First-principles data

Crystal  Symmetry  System  experiment  Theory  Calculated band gap [eV]
trigonal InSbSSe<sub>2</sub>  P3m1, no. 156  +4.5% shear deformation between [11-20] and [1-100]  -  HSE06+D3(BJ)  0.75
Mo2SSe2Te  Pm  +2% biaxial strain in the (001) plane  -  MVS  0.71
cubic ZrLu<sub>3</sub>  Pm-3m, no. 221  -  -  WC  0.00
o-HfO<sub>2</sub>  Pca2<sub>1</sub>, no. 29  -  HfO2 (phase not stated): band gap = 5.6 eV  WC  4.32
tetragonal AgNbTa  P4/nmm, no. 129  -  -  HSE  0.00
Mg5S3SeTe  Imm2  +4.5% shear strain between [100] and [010]  -  r2SCAN+D3(BJ)+SOC  2.27
rhombohedral Zn<sub>3</sub>CdS<sub>4</sub>  R3m, no. 160  external pressure of 3 GPa  Cd0.25Zn0.75S (alloy, P63mc): band gap = 3.2 eV (film, optical absorption)  OFR2  1.78
monoclinic Sn<sub>2</sub>SrBaS<sub>4</sub>  P2/m, no. 10  same cell size and shape as BaSrSn<sub>2</sub>Se<sub>4</sub>  -  OFR2  1.36
tetragonal Ag<sub>5</sub>MgSr  I-4m2, no. 119  -  -  HSE  0.00
tetragonal Pt<sub>6</sub>MoZn  P4/mmm, no. 123  -  -  TPSS  0.00
Pt4AlGa3  Im-3m  -  -  rSCAN  0.00
monoclinic NaC<sub>2</sub>O<sub>2</sub>  C2/m, no. 12  -  -  DD-PBE0  5.23
tetragonal GaV<sub>2</sub>  I4/mmm, no. 139  -  -  HSEsol  0.00
Ca2AlN4  I4/mmm  on the lattice of Ca2AlO4  -  r2SCAN+D3(BJ)  0.00
trigonal Ti<sub>2</sub>Ta<sub>4</sub>C<sub>3</sub>  P3m1, no. 156  -  -  HSE  0.00
monoclinic ZrSrAs<sub>2</sub>O<sub>8</sub>  C2/m, no. 12  -  -  rMGGAC  4.42